Calculated properties

[r2SCAN+rVV10] Ni3Ce (Pm-3m, No. 221): volume = 14.0 Å³/atom [experiment: Ni3Ce (P63/mmc): volume = 14.80 Å³/atom (diffraction)]
[r²SCAN] V3Bi2Rb3O12 (C2/c, No. 15): electron self-trapping energy = 0.78 eV, depth of the self-trapped electron's level = 1.81 eV, self-trapping energy of an electron on a metal or metalloid = 0.78 eV